## a-InZnO (In:Zn = 1:2), Zn atom (bonded to 4 O; 2.94 Å from the defect) at an O vacancy holding one H (charge +1; as H on metal; the missing O was bonded to 1 In and 3 Zn; nearest metals Zn at 1.6 Å, Zn at 2.3 Å, In at 2.3 Å, Zn at 2.9 Å and Zn at 3.6 Å)
r²SCAN results
remark: not checked against measurements; a learned potential made the glass; includes a lasting rearrangement of the glass; without the cell's charged background, about 0.2 eV higher per unit of positive charge; with the core hole its sign may differ
initial-state Zn 1s binding-energy shift (relative to its element's mean in the defect-free film): -0.21 eV
initial-state Zn 1s binding-energy shift (relative to the same atom without the defect): -0.12 eV

## molecular O2 trapped interstitially in an amorphous In/Ga/Zn oxide, In:Ga:Zn = 2:1:1, void-adjacent site where it sits as triplet O2 in charge state 0, neither O bonded to a metal, E_F at the CBM, relative to O2 gas
HSE06 (relaxed in HSE06) results
remark: a learned potential made the glass; not checked against measurements, and a related check on crystals missed; without dispersion; one site in one model
formation energy (charge 0): 0.11 eV
formation energy (charge -1): -0.10 eV
formation energy (charge -2): 0.15 eV

## the gas-phase dissociative ionization e⁻ + SnCl(OH)2 → SnCl(OH)⁺ + OH + 2 e⁻
B2GP-PLYP-D3(BJ)//ωB97X-D3(BJ) results
remark: not checked against measurements
thermochemical threshold energy at 0 K: 11.49 eV

## Mo3Al2C in P4132, r2SCAN structure
PBEsol + Boltzmann transport with a constant mean free path results
remark: not checked against measurements
transverse orbital magnetoresistance Δρ/ρ (averaged over three axes, with field times mean free path at 100 T nm): 4.2 %
transverse orbital magnetoresistance Δρ/ρ (averaged over three axes, with field times mean free path at 1000 T nm): 100 %
longitudinal orbital magnetoresistance Δρ/ρ (averaged over three axes, with field times mean free path at 100 T nm): 1.7 %
longitudinal orbital magnetoresistance Δρ/ρ (averaged over three axes, with field times mean free path at 1000 T nm): 24 %

## reaction IrCp(CO)2(g) + 2 Al(CH3)3(g) → IrAl(s) + Al(CH3)2Cp(g) + C2H4(g) + 2 CO(g) + 2 CH4(g)
CCSD(T) with measured sublimation enthalpies and rev-vdW-DF2's formation energy of the solid results
reaction enthalpy at 298 K: -1.37 eV

## Gd-doped monoclinic ZrO2 (P21/c) with Gd on 18.8% of cation sites and charge-compensating vacancies on 4.69% of O sites, relaxed lattice parameters and positions (zero stress), one Zr26Gd6O61 SQS, no configurational averaging
HSE results
remark: not checked against measurements
mean optical permittivity: 4.32

## amorphous HfO2 with a surface fluorine concentration of 6.7 at./nm², band of the antisymmetric Hf-O stretch of O bonded to three Hf (mixed with the Hf-F stretch of F bonded to Hf; skeletal bend at Hf bonded to F and five O; one mode per cell), A_cell = 1.2 nm²
r2SCAN+rVV10 results
remark: such values missed their lab check in r2SCAN+rVV10; one small patch, and a learned potential made the glass
harmonic wavenumber: 693 cm-1

## bilayer of α-In2Se3 (fourfold side up) on α-In2Se3 (fourfold side down) with its upper layer shifted 5/12 of the cell's long diagonal from AbBcA AcBbA stacking, at -4% biaxial strain, sites lettered from the bottom, anions in capitals, AbBcA BaCcB is at 1/3
r2SCAN+rVV10 results
remark: not checked against measurements; a layer's own planes slip at some shifts, so it may keep its form only by symmetry
energy relative to AbBcA BaCcB stacking: 8.44 meV per unit cell
interlayer spacing between the facing atomic planes: 3.195 Å
electrostatic potential step (vacuum above minus below): 15.1 mV

## the gas-phase reaction GaMe3(SMe2) → GaMe3 + Me2S
PBE0-D3(BJ) results
remark: this method missed its lab check
bond dissociation enthalpy at 298 K: 57.3 kJ/mol
reaction entropy at 298 K and 1 bar: 152 J/(mol K)

## gaseous SnHF, name: fluorohydridotin
ωB97X-D3(BJ) results
Sn-H distance: 1.774 Å
Sn-F distance: 1.947 Å
F-Sn-H angle: 93 degrees

## bare TiC(100), reaction BuSH → SBu* + H* (by S-H scission; BuSH = butanethiol), 1.21 nm² cell
RPBE//r2SCAN+rVV10 results
remark: not checked against measurements
reaction energy (from the separated reactants to the adsorbed products, with the surface annealed): -0.27 eV

## platinum tetrafluoride (PtF4) in Fdd2
optB88-vdW//rev-vdW-DF2 results
remark: not checked against measurements; has imaginary modes
formation energy: -1.4 eV per atom
measured: formation enthalpy -1.412 eV per atom (at 298 K, by solution calorimetry)

## a 6-atom Ni cluster on monolayer WS2, lowest form found, unreacted with the surface
rev-vdW-DF2 results
remark: the same calculation in r2SCAN+rVV10 missed its lab check
binding energy per atom against isolated adatoms (positive if bound): 0.15 eV
energy to detach one atom as an isolated adatom: 0.16 eV
energy per atom relative to the bulk metal: 1.56 eV
energy to split into adsorbed clusters of 4 and 2 atoms: 0.32 eV
energy to split into adsorbed clusters of 3 and 3 atoms: 0.26 eV

## CN on Al3Sc(111) with mixed Al/Sc termination, lateral cell area: 1.16 nm²
RPBE//rev-vdW-DF2 results
remark: not checked against measurements; lies above a mixture of thinner and denser layers in rev-vdW-DF2
mean formation energy per adsorbate (3.4 per nm², against CH4(g), NH3(g) and H2(g)): 2.72 eV

## the aqueous cleavage of the Si-O bond of Si(CH3)3-OH (a cluster model of a low-k organosilicate) by HF, 3 further explicit waters, etchant at 1 mol/L, direct path with no adduct
PBE0-D3(BJ)/SMD//B3LYP-D4 results
remark: this method missed its lab check
Gibbs energy barrier at 25 °C (largest rise from the reactants or any minimum reached first): 100.5 kJ/mol
log10 of the Eyring rate per bond in s⁻¹ (25 °C, 1 mol/L of etchant): -4.8

## Ge-doped puckered GeSe monolayer, Ge on the Se sublattice, free-standing
r2SCAN+rVV10 + spin-orbit coupling results
remark: an unsure charge correction; such values missed their lab check
transition level above valence band (-1/-2): 1.80 eV
transition level below conduction band (-1/-2): -0.23 eV
transition level relative to the vacuum level (-1/-2): -3.17 eV

## bare Ru(0001), surface Ru atom (bonded to 9 Ru, and to 2 C and Ru of the adsorbate; 0.2 Å above the adsorbate-free surface's top heavy atom) beside reacted RuCp2 (split into C10H9Ru (on Ru) and H (on Ru)), coverage 0.99 per nm²
r2SCAN+rVV10 results
remark: other products may be lower
shortest bond length Ru-Ru: 2.70 Å
longest bond length Ru-Ru: 2.76 Å
bond length Ru-C (to the adsorbate): 2.16 Å
bond length Ru-Ru (to the adsorbate): 2.77 Å

## gas-phase protolysis Co(tmeda)Cl2 + N2H4 → Co(NH2NH)(tmeda)Cl + HCl, tmeda: tetramethylethylenediamine
ωB97M-V//ωB97X-D3(BJ) results
remark: this method missed its lab check on transition metals' reaction enthalpies
reaction enthalpy at 298 K: 124.3 kJ/mol
Gibbs energy of reaction at 100 °C and 1 bar: 130.4 kJ/mol
Gibbs energy of reaction at 200 °C and 1 bar: 131.8 kJ/mol
Gibbs energy of reaction at 300 °C and 1 bar: 133.0 kJ/mol
Gibbs energy of reaction at 400 °C and 1 bar: 134.0 kJ/mol

## Pca2_1 Hf0.5Zr0.5O2 (011) slab in vacuum (7 cation layers), clean slab, c as the polar axis, Hf layers alternating with Zr layers
r2SCAN on r2SCAN+rVV10 geometries results
remark: not checked against measurements; includes the effect of the field from its faces' net charge; it may have no barrier to the lower form; only metastable
excess energy per surface area (mean of both faces, relative to the crystal): 1.788 J/m²
energy relative to the bulk monoclinic (P21/c) phase: 652.2 meV per cation

## adsorbed CH2N on Si–Ti-terminated C54-TiSi2(131) (lattice constants ordered a < b < c)
rev-vdW-DF2 results
shortest bond from adsorbate C to surface Ti: 2.19 Å
shortest bond from adsorbate N to surface Si: 1.76 Å
shortest bond from adsorbate N to surface Ti: 2.02 Å
C-H bond length within the adsorbate: 1.10 Å
C-N bond length within the adsorbate: 1.40 Å

## gas-phase dissociation MoMe5 → MoMe4 + CH3
CCSD(T)//ωB97X-D3(BJ) results
remark: not checked against measurements
bond dissociation energy at 0 K: 1.39 eV

## zincblende zinc telluride, interstitial P, chemical potentials referenced to the elemental phases
r2SCAN+rVV10 with HSE06 band edges results
remark: a lower state may be missing; not checked against measurements
formation energy with Fermi level in mid gap: 2.90 eV
most stable charge with Fermi level in mid gap: -1 e

## Ta(110) with 3.3×10¹⁴ Cl/cm² on its terrace, etch step *TaCl4 + *Cl → TaCl5(g) (the Ta is an adatom, and takes Cl from the terrace), A = 1.23 nm² per surface cell
rev-vdW-DF2//r2SCAN+rVV10 results
remark: not checked against measurements; its electronic state is in doubt
reaction energy (to the adsorbed product in its lowest form found): 1.00 eV
desorption energy of the gaseous product (from its lowest adsorbed form found): 4.16 eV

## m-zirconium dioxide, Sn substitutional on Zr, charge +1, spin 1/2, about C1 symmetry, nucleus: O with 3 Zr at 2.04 to 2.18 Å, 2.87 Å from the atom with the most spin
HSE results
net p spin on the atom (in its PAW sphere): 0.035 electrons

## the gas-phase reaction TeMe(SiH3) → TeMe + SiH3
a collision-limit estimate on CCSD(T)//PBE0-D3(BJ) results
remark: not checked against measurements; spin-orbit coupling is treated only roughly
log10 of an upper bound on the high-pressure rate constant in s⁻¹ (200 °C): -10.7
log10 of an upper bound on the high-pressure rate constant in s⁻¹ (300 °C): -5.8
log10 of an upper bound on the high-pressure rate constant in s⁻¹ (400 °C): -2.4

## Cu2O(100) with a bridging OH density of 5.6 nm⁻², as a model of the native oxide on Cu, bis(ethylcyclopentadienyl)ruthenium adsorbed on a full inhibitor layer of acetylacetone (enol) (bound by Hacac + OH* → C5H7O2* + H2O; 2.8 per nm²), less one molecule per cell,, 1.43 nm² supercell, gas pressure 10 Pa
transition-state theory on HSE06-D3(BJ)//r2SCAN+rVV10 results
remark: not checked against measurements; with estimated vibrations
log10 of the equilibrium fractional coverage by the intact molecule, ignoring reactions (250 °C): -5.2

## isolated system of one neutral chlorine atom and one neutral krypton atom, energies in the center-of-mass system, classical scattering by the repulsive branch of the lowest state identified
scalar-relativistic LDA results
remark: not checked against measurements
momentum-transfer cross section (at 100 eV): 4.04 Å²
momentum-transfer cross section (at 300 eV): 2.37 Å²
momentum-transfer cross section (at 1000 eV): 1.13 Å²
momentum-transfer cross section (at 3000 eV): 0.541 Å²

## gas-phase reaction GeCl3(NCO) → GeCl3 + NCO
ωB97M(2)//PBE0-D3(BJ) results
remark: not checked against measurements
bond dissociation enthalpy at 298 K: 390.8 kJ/mol

## O3 adsorbed on fluorinated β-Ga2O3(010), with 2.9 terminal F and 8.7 bridging F per nm², coverage 0.73 per nm², intact
rev-vdW-DF2//r2SCAN+rVV10 results
remark: not checked against measurements; the surface is metastable, as it has a lower form
adsorption energy (negative if bound): -0.63 eV

## amorphous Ta2O5 with 4.7 OH per nm², reaction O-H* + HfCl4 → O-HfCl3* + HCl at a full inhibitor layer of butylphosphonic acid (bound by BuPO3H2 + OH* → PC4H10O3* + H2O; 4.7 per nm²), less one molecule per cell,, 1.27 nm² cell, gas at 10 Pa
transition-state theory on optB88-vdW//r2SCAN+rVV10 results
remark: not checked against measurements; an unconfirmed saddle; one patch of a glass that a learned potential made; the reference layer relaxed to a lower form; the slab has a lower form; with estimated vibrations
log10 of the rate constant of the reaction from the adsorbed state in s⁻¹ (250 °C): -7.9

## non-crystalline In2O3, O atom (bonded to 3 In at 2.06 to 2.16 Å), no defects, quench #3
LAK on r2SCAN geometries results
remark: such values missed their lab check; a learned potential made the glass
quadrupole coupling C_Q of ¹⁷O: -4.78 MHz

## the gas-phase dissociative electron attachment e⁻ + AsH2(SH) → AsH2⁻ + SH
B2GP-PLYP-D3(BJ)//ωB97X-D3(BJ) results
remark: not checked against measurements
thermochemical threshold energy at 0 K: 1.37 eV